Computed values

alpha-Cs3Sb2Cl9 (space group P-3m1)
functional: PBE+D4
average volume per atom: 33.9 Å^3/atom
lab value: Cs3Sb2Cl9 (P321): volume 33.68 Å³/atom (diffraction)

hexagonal MoSSe (space group P$\bar{6}$m2), +2.4% biaxial strain in the (0001) plane
functional: PBE+D3(BJ)
strain along the (0001) plane normal: -0.864 %

cubic Ca$_3$BaO (space group Pm$\bar{3}$m)
functional: SevenNet-0 (machine-learned potential)
lowest Γ-point phonon frequency excluding acoustic modes (imaginary reported as negative): -231.2 1/cm

tetragonal La$_2$Mn$_3$AuSi$_4$ (space group P$\bar{4}$m2), +1.5% biaxial strain in the (001) plane
functional: LDA
remark: doubtful
total magnetic moment per atom: 0.51 Bohr magnetons per atom

cubic AlV$_2$O$_4$, started as Fd-3m
functional: r²SCAN+rVV10
total magnetic moment per atom: 0.71 Bohr magnetons per atom

tetragonal BaSnZr$_2$O$_6$ (space group I$\bar{4}$2m)
functional: PBE
remark: doubtful
directional harmonic mean hole mass ⟨1/m$_h$*⟩⁻¹: 1.253 m_e

TiNb2TaO8 (space group Pm)
functional: SevenNet-l3i5 (machine-learned potential)
G$_{VRH}$: 72.33 GPa
polycrystalline Young's modulus (Hill): 192.4 GPa
polycrystalline Poisson's ratio ν (Hill average): 0.330
v$_L$ (polycrystal): 6.726 km/s
transverse sound velocity v$_t$ of the polycrystalline aggregate: 3.386 km/s
θ$_D$ from the mean sound velocity: 495.1 K

hexagonal GeSe (space group P6$_3$/mmc)
functional: LDA
bulk modulus B$_0$: 65 GPa
lab value: GeSe (Pnma): bulk modulus 37.9 GPa

tetragonal ordered Hf$_{0.5}$Zr$_{0.5}$O$_2$ (space group I4$_1$/a)
functional: RPBE
average volume per atom: 11.8 Å^3/atom

rutile NiF$_2$ (space group P4$_2$/mnm)
functional: PET-OMat-S (machine-learned potential)
remark: not the ground state
average volume per atom: 11.5 Å^3/atom
lab value: volume 11.12 Å³/atom (diffraction)

orthorhombic ordered PbS$_{0.25}$Se$_{0.75}$ (space group Pmm2)
functional: LDA
directional harmonic mean hole mass ⟨1/m$_h$*⟩⁻¹: 0.173 m_e

orthorhombic PtNiGeSi (space group Pmn2$_1$), +1.5% biaxial strain in the (100) plane
functional: PBEsol
average volume per atom: 14.3 Å^3/atom

trigonal YCu$_2$InO$_4$ (space group P$\bar{3}$m1)
functional: MACE-MPA-0 (machine-learned potential)
C44: 18.80 GPa
polycrystalline Poisson's ratio ν (Hill average): 0.363
v$_L$ (polycrystal): 5.426 km/s
transverse sound velocity v$_t$ of the polycrystalline aggregate: 2.517 km/s
θ$_D$ from the mean sound velocity: 340.3 K

monoclinic BeCd$_4$Se$_2$Te$_3$ (space group Cm), +2% uniaxial strain along [001]
functional: PET-OMAD-S+D3(BJ) (machine-learned potential)
E$_{strain}$: 0.995 meV per atom
axial stress under uniaxial loading (tensile positive): 0.606 GPa

HfMoN2 (space group P-6m2)
functional: optB88-vdW
lowest Γ-point phonon frequency excluding acoustic modes (imaginary reported as negative): 81.88 1/cm

cubic PbF$_2$ (space group Fm$\bar{3}$m)
functional: HSE06@PBE
computed minimum direct band gap: 5.795 eV
lab value: band gap 5.0 eV (CaF2 type, approximate)

monoclinic Li$_2$NiTiS$_4$ (space group P2/m)
functional: PBEsol
D(E) averaged from about 0.2 eV below to about 0.2 eV above E$_F$: 0.501 states/eV per atom
spin polarization near E$_F$: -22.54 %
maximum local spin moment: 0.263 μ_B

h-BN, +1% biaxial strain in the (0001) plane, other dimensions held
functional: LDA
E$_{strain}$: 5.942 meV per atom
⟨σ$_∥$⟩ (tension positive): 10.82 GPa

rutile VO$_2$, +1.6% biaxial strain in the (100) plane
functional: PBEsol
average volume per atom: 9.8 Å^3/atom
lab value: unstrained VO2 (P42/mnm): volume 9.77 Å³/atom (diffraction)

Ru, at 5 GPa
functional: EAM (force field)
average volume per atom: 13.5 Å^3/atom
lab value: Ru (P63/mmc) at ambient pressure: volume 13.55 Å³/atom (diffraction)

tetragonal SrPbNb$_2$O$_6$ (space group I$\bar{4}$2m)
functional: r2SCAN
D(E) averaged from about 0.2 eV below to about 0.2 eV above E$_F$: 0.336 states/eV per atom

rutile WO$_2$
functional: vdW-DF-cx
D(E) averaged from about 0.2 eV below to about 0.2 eV above E$_F$: 0.297 states/eV per atom

rhombohedral ordered AlP$_{0.5}$As$_{0.5}$ (space group R3m), +3.6% shear strain between [0001] and [1-100]
functional: r2SCAN
computed minimum direct band gap: 2.390 eV

monoclinic CaCd$_2$ZnO$_4$ (space group Pm)
functional: PBE
average volume per atom: 15.9 Å^3/atom